Calculated properties

Q: What does DFT (PBEsol) give for a 2D form of SnO (stannous oxide) (under an in-plane biaxial strain of -0.8%)?
A: The electron affinity is 3.05 eV.

Q: What does PBE+D3(BJ) give for ordered PbSe0.5Te0.5 (space group #115)?
A: The volume is 43.5 Å³/atom.

Q: What does SevenNet-0+D3(BJ) (machine-learned potential) give for BiSbSTe2 (space group R3m)?
A: The shear modulus (Hill average) is 11.47 GPa, the Young's modulus (Hill average) is 31.81 GPa, the elastic constant C11 is 65.27 GPa, the elastic constant C12 is 37.93 GPa, the elastic constant C13 is 38.89 GPa and the elastic constant C33 is 60.11 GPa.

Task: estimate the DFT (PBEsol) result for ordered Si0.625Ge0.375 (space group #215).
Answer: shear modulus (Hill average) 58.11 GPa, Young's modulus (Hill average) 141.8 GPa, elastic constant C11 142.4 GPa, elastic constant C12 55.15 GPa and elastic constant C44 70.39 GPa

Task: estimate the PET-OMAD-S (machine-learned potential) result for ordered Al0.25Ga0.75N (space group #8) (ordered, space group Cm, 46% unlike pairs).
Answer: volume 11.2 Å³/atom

Measurements on GaN (P63mc) find a volume of 11.52 Å³/atom (diffraction).
Task: estimate the WC result for zinc-blende gallium(III) nitride (space group #216).
Answer: volume 11.5 Å³/atom

Q: What does WC give for TiZrMoSi6 (space group #3)?
A: The volume is 14.5 Å³/atom.

As measured, unstrained SiO2 (P3221) has a volume of 12.56 Å³/atom (diffraction).
Q: What does PET-OMat-S (machine-learned potential) give for alpha-quartz silicon dioxide ((0001) biaxial strain, ε = -1%)?
A: The volume is 13.1 Å³/atom.

Task: estimate the CHGNet 0.3.0 (machine-learned potential) result for WGeO4 (space group Pmn21) (remark: doubtful: it relaxed to a cell whose proportions differ from the given one's by over 8%).
Answer: volume 11.1 Å³/atom

Q: What does DFT-LDA give for gamma-Ge3N4 (space group Fd-3m)?
A: The energy relative to the P63/m structure is 12.47 meV/atom.

Q: What does DFT (PBE) give for Ce3SnO8 (space group P4/mmm)?
A: The volume is 13.1 Å³/atom.

Q: What does EAM (force field) give for AgNiAl3 (space group #156)?
A: The volume is 17.1 Å³/atom.